Simulation summary

A sheet of SnAt2 (P63mc) (1 layer) was studied in GGA-PBEsol, where its electron affinity equals 3.94 eV.

Within HISS, a (110) slab of zinc-blende ZnPo (film thickness 11.1 Å) is found to have an electron affinity of 3.73 eV.

Within LDA, a (100) slab of AgSbS (Pnma, No. 62) (film thickness 18.5 Å) is found to have an ionization energy of 4.87 eV.

Within HSE, neutral N<sub>Al</sub> (next to 4 P) in Al<sub>2</sub>Ga<sub>2</sub>NP<sub>3</sub> (P3m1, No. 156) (32-atom supercell, referenced to the pure elements) (remark: doubtful: it includes the strain energy of another functional's geometry) is found to have a defect formation energy of 4.82 eV.

Within MS1, neutral V<sub>Nb</sub> (site 2 of 3) in Nb<sub>7</sub>SrO<sub>9</sub> (P4/mmm, No. 123) (34-atom supercell, referenced to the pure elements) (remark: doubtful: it includes the strain energy of another functional's geometry) is found to have a defect formation energy of 2.72 eV.

The (010) surface of Sc2CuGa2 (C2/m) (4.1 Å film) was studied in PET-OMat-S (machine-learned potential), where its surface energy γ equals 1.39 J/m2.

Within HSE, a (110) slab of ZrTl<sub>4</sub>Te<sub>4</sub> (C2/m, No. 12) (film thickness 8.1 Å) is found to have a calculated minimum direct band gap of 1.611 eV.

Within MACE-MPA-0 (machine-learned potential), Sn<sub>3</sub>TeSe<sub>3</sub> (P2<sub>1</sub>/m, No. 11) is found to have a formation energy per atom of -0.33 eV per atom.

In experiments on undoped GdSF (P4/nmm), the band gap is 2.53 eV (optical absorption edge). Neutral Li<sub>i</sub> in GdSF (P4/nmm, No. 129) (calculated in a cell of 24 atoms) was studied in r²SCAN, where its calculated largest E<sub>g</sub> near the Fermi energy equals 1.672 eV and its calculated HOMO-LUMO gap equals 0.000 eV.

CuPd<sub>3</sub>Fe (Cmcm, No. 63) was studied in PET-OMat-S (machine-learned potential), where its modulus of rigidity (Hill average) equals 59.56 GPa, its Young's modulus (Voigt–Reuss–Hill average) equals 158.1 GPa, its Voigt-Reuss-Hill Poisson ratio ν<sub>VRH</sub> equals 0.327, its polycrystalline longitudinal elastic wave velocity v<sub>l</sub> equals 4.744 km s⁻¹, its polycrystalline transverse sound velocity equals 2.403 km s⁻¹ and its elastic Debye temperature θ<sub>D</sub> equals 331.8 K.

Within r²SCAN, CaLa2Ag6 (P6/mmm) is found to have an average volume per atom of 24.3 Å3/atom.

A (11-20) slab of Au<sub>2</sub>TlKTe<sub>2</sub> (P-3m1, No. 164) (film thickness 11.6 Å) was studied in r²SCAN, where its ionization energy equals 4.61 eV.

Li2IrI5Br (Cm) was studied in MACE-MPA-0 (machine-learned potential) (remark: doubtful: it includes the strain energy of another functional's geometry), where its formation energy per atom equals -0.75 eV per atom.

Within PET-OMat-S+D3(BJ) (machine-learned potential), SrScAgTe3 (Cmcm) is found to have a formation energy per atom of -1.11 eV per atom.

Within HSE, Mo<sub>4</sub>S<sub>3</sub>Se<sub>2</sub>Te<sub>3</sub> (Pm, No. 6) is found to have a calculated largest E<sub>g</sub> near the Fermi energy of 1.157 eV and a calculated HOMO-LUMO gap of 1.157 eV.

Within r2SCAN+SOC, a (001) slab of Pd<sub>5</sub>Pt<sub>2</sub> (C2/m, No. 12) (film thickness 18.2 Å) is found to have an average DOS within approximately ±0.2 eV of the Fermi level of 1.651 states/eV per atom.

A neutral Te vacancy (site 6 of 6) in Cd3HgZn2Te6 (P1) (36-atom cell, from the pure elements) was studied in r²SCAN, where its defect formation energy equals 1.73 eV.

Within MACE-MPA-0 (machine-learned potential), Sn3GeC4 (P-43m) is found to have a mixing energy relative to Sn<sub>3</sub>Ge<sub>5</sub> and Sn<sub>3</sub>C<sub>5</sub> in the P-43m structure of -185.2 meV atom⁻¹.

Within GGA-PBEsol, N<sub>O</sub> (next to 2 Si) in V<sub>2</sub>Si<sub>2</sub>O<sub>7</sub> (Fd-3m, No. 227) (1 in every 28 substituted) is found to have a substitutional energy of 2.82 eV.

Within N12, a (010) slab of ordered LaGa<sub>0.5</sub>Al<sub>2.5</sub> (Amm2, No. 38) (film thickness 9.9 Å) (remark: doubtful) is found to have an average DOS within approximately ±0.2 eV of the Fermi level of 0.644 states/eV per atom.

NiTiSc (P-62m, No. 189) was studied in GGA-PBEsol (remark: without LO-TO splitting), where its highest optical phonon frequency at Γ equals 290 1/cm.

Within r2SCAN+rVV10, a (010) slab of Al<sub>2</sub>CuPd<sub>2</sub>Y<sub>3</sub>Mg (Amm2, No. 38) (film thickness 6.2 Å) is found to have an average DOS within approximately ±0.2 eV of the Fermi level of 0.692 states/eV per atom.

A (010)-oriented slab of RuNb<sub>3</sub> (parent-cubic {110} orientation, thickness of about 9 Å, with replacement of the outermost niobium by tantalum) was studied in LDA, where its average DOS within approximately ±0.2 eV of the Fermi level equals 0.800 states/eV per atom.

Within r²SCAN, Sn<sub>2</sub>AgCu<sub>5</sub>Sb<sub>2</sub> (Pm, No. 6) is found to have a bulk elastic modulus of 91 GPa.

In substituting for Zn (8-fold site) in Ru9Zn7Sb8 (Fm-3m) (1 in 7) was studied in GGA-PBEsol, where its average DOS within approximately ±0.4 eV of the Fermi level equals 0.490 states/eV per atom.

Within r²SCAN, Co<sub>8</sub>HfMg<sub>3</sub> (P3m1, No. 156) is found to have an average DOS within approximately ±0.4 eV of the Fermi level of 0.827 states/eV per atom, a spin polarization around the Fermi energy of -56.75 % and a maximum local spin moment of 1.723 Bohr magnetons.

Ti5MnRh4 (P4/mmm) was studied in GGA-PBEsol, where its formation energy per atom equals -0.70 eV per atom.

Neutral Ca<sub>i</sub> in Ag<sub>2</sub>HfCaSb<sub>4</sub> (P4mm, No. 99) (calculated in a cell of 32 atoms) was studied in GGA-PBEsol, where its maximum host-atom displacement Δr<sub>max</sub> equals 2.090 angstrom.

Within LDA, a (001) slab of CrCa<sub>3</sub>N<sub>3</sub> (Cmcm, No. 63) (film thickness 7.5 Å) is found to have an average DOS within approximately ±0.2 eV of the Fermi level of 0.303 states/eV per atom, a spin polarization around the Fermi energy of 54.49 % and a maximum local spin moment of 0.884 Bohr magnetons.

Within HSE, a (100) slab of dreyerite (VBiO<sub>4</sub>) (film thickness 7.3 Å) is found to have a surface energy γ of 0.26 J/m2.

Pb<sub>3</sub>S<sub>2</sub>Se (C2/c, No. 15) was studied in GGA-PBEsol, where its bulk elastic modulus equals 57 GPa.

Within LAK, Ga substituting for Sn (site 2 of 4) in Sn4Si3Ge5 (Cm) (25% Ga) is found to have an average DOS within approximately ±0.4 eV of the Fermi level of 0.191 states/eV per atom.